{"compound": "B1 N1", "space_group": "P63/mmc", "system": "started as NiAs type", "experimental value": "B1 N1 (phase not stated): band gap = 6.4 eV (300 K, indirect)", "method": "QSGW", "calculated E_gap [eV]": 2.7}
{"compound": "wurtzite InSb", "space_group": "P63mc", "system": "+1.5% uniaxial strain along [0001], other dimensions held", "experimental value": "unstrained InSb (zincblende, F-43m): band gap = 0.17 eV (300 K)", "method": "HSE", "calculated E_gap [eV]": 0.2}
{"compound": "NbSiC", "space_group": "P4/nmm", "method": "rSCAN", "calculated E_gap [eV]": 0.0}
{"compound": "chalcopyrite CuGaS2", "space_group": "I-42d", "experimental value": "band gap = 2.4 eV", "method": "HSE", "calculated E_gap [eV]": 2.1}
{"compound": "Ag1 Cu1 Ir2", "space_group": "P4/mmm", "method": "HSEsol", "calculated E_gap [eV]": 0.0}
{"compound": "Br2 Ca1 H4 O2", "space_group": "C2/m", "method": "HSE", "calculated E_gap [eV]": 6.0}
{"compound": "As1 Cs1 K1 Na1", "space_group": "P-3m1", "method": "HSE", "calculated E_gap [eV]": 0.7}
{"compound": "MoGeSi", "space_group": "P-62m", "method": "HSE", "calculated E_gap [eV]": 0.0}
{"compound": "Al1 Au1 Mg4", "space_group": "I422", "method": "GGA-PBEsol", "calculated E_gap [eV]": 0.0}
{"compound": "Ge1 Mg1 O6 Sc2", "space_group": "R-3", "method": "HLE16", "calculated E_gap [eV]": 4.7}
{"compound": "Ca2 O7 V2", "space_group": "P-1", "system": "+1% biaxial strain in the (001) plane", "experimental value": "unstrained Ca2 O7 V2 (P-1): band gap = 2.67 eV (powder, UV-visible absorption edge)", "method": "r²SCAN", "calculated E_gap [eV]": 3.2}
{"compound": "Pt2 Se3 Te3 Ti1", "space_group": "P3m1", "system": "on the lattice of HfPt2Se3Te3", "method": "HSE06+D3(BJ)", "calculated E_gap [eV]": 0.0}